Calculated properties

Within SevenNet-l3i5 (machine-learned potential), Ga3Al2Bi3Sb2 [C2] (+0.8% biaxial strain in the (001) plane) is found to have a volume of 32.7 Å^3/atom.
Ca₃Ag [Pm3̄m] was studied in r2SCAN, where its volume equals 32.1 Å^3/atom.
Within PET-OMAD-S+D3(BJ) (machine-learned potential), 3R-WS2 [R3m] (-1.2% uniaxial strain along [1-100]) is found to have a volume of 16.3 Å^3/atom. Experiment gives unstrained WS2 (R3m) a volume of 17.74 Å³/atom (diffraction).
Mg3La [Pm-3m] was studied in rMS-RPBEl, where its volume equals 28.7 Å^3/atom. Measurements on Mg3La (Fm-3m) find a volume of 26.29 Å³/atom (diffraction).
Sn₂PtWS₃Se₅ [Pm] was studied in optPBE-vdW, where its volume equals 24.8 Å^3/atom.
CuSn₄ [Ccce] was studied in HISS, where its volume equals 23.7 Å^3/atom.
Within LDA, Cu₂InGaSe₄ [I4̄2m] is found to have a volume of 22.3 Å^3/atom.
Within r2SCAN+rVV10, CdZn3Se3Te [P3m1] is found to have a volume of 25.2 Å^3/atom.